Computed values

Q: What does PBE give for Cd2Zn2S3Se in Pmm2?
A: The calculated largest energy gap near the Fermi level is 0.997 eV and the calculated HOMO-LUMO gap is 0.997 eV.

Q: What does B3LYP give for Al3PAs2 in P3m1?
A: The calculated largest energy gap near the Fermi level is 2.735 eV and the calculated HOMO-LUMO gap is 2.735 eV.

Task: estimate the HSEsol result for the Cu_{i}⁰ defect in ordered Hf0.5Zr0.5O2 in P-4m2 (supercell of 24 atoms) (remark: doubtful: the moment doesn't fit the electron count, so bands are partly filled on this k-mesh).
Answer: calculated largest energy gap near the Fermi level 4.108 eV, calculated HOMO-LUMO gap 0.000 eV, M_tot per cell 0.742 Bohr magnetons and highest spin moment of any atom 0.117 Bohr magnetons

Task: estimate the LDA result for ordered Hf0.75Zr0.25O2 in Pmm2.
Answer: calculated largest energy gap near the Fermi level 4.214 eV and calculated HOMO-LUMO gap 4.214 eV

Experimentally, undoped GaP0.2As0.8 (alloy, F-43m) has a band gap of 1.62 eV (300 K).
Q: What does HSE06@PBE give for the P_{As}⁰ defect (site 2 of 2) in ordered GaP0.2As0.8 in Cm (supercell of 30 atoms)?
A: The calculated largest energy gap near the Fermi level is 1.544 eV and the calculated HOMO-LUMO gap is 1.544 eV.

Q: What does r2SCAN0 give for the V_{O}⁰ defect (site 3 of 3) in Na2Sb4O11 in R-3c (supercell of 34 atoms)?
A: The calculated largest energy gap near the Fermi level is 2.841 eV and the calculated HOMO-LUMO gap is 2.841 eV.

Task: estimate the HSEsol result for Ga3Al2As4Sb in R3m.
Answer: calculated largest energy gap near the Fermi level 0.741 eV and calculated HOMO-LUMO gap 0.741 eV

Measurements on Zn0.75Cd0.25Se (alloy, F-43m) find a band gap of 2.46 eV (film, 15 K, photoluminescence).
Q: What does PBE0@PBE give for the Mg_{Cd} defect in ordered Zn0.75Cd0.25Se in P-43m (1 of 4 replaced)?
A: The calculated largest energy gap near the Fermi level is 2.647 eV and the calculated HOMO-LUMO gap is 2.647 eV.

Task: estimate the HSE06@PBE result for a neutral Se-on-S antisite (site 2 of 4) in WMo3S4Se4 in P3m1 (36-atom cell).
Answer: calculated largest energy gap near the Fermi level 0.980 eV and calculated HOMO-LUMO gap 0.980 eV

Q: What does mBJ give for Cd3Be3S5Se in P3m1?
A: The calculated largest energy gap near the Fermi level is 2.805 eV and the calculated HOMO-LUMO gap is 2.805 eV.

Q: What does rSCAN give for LiCNS in P6_3mc?
A: The calculated largest energy gap near the Fermi level is 4.557 eV and the calculated HOMO-LUMO gap is 4.557 eV.

Task: estimate the LDA result for the V_{Mg}⁰ defect in CdI2-type MgI2 (supercell of 27 atoms).
Answer: calculated largest energy gap near the Fermi level 3.469 eV and calculated HOMO-LUMO gap 0.000 eV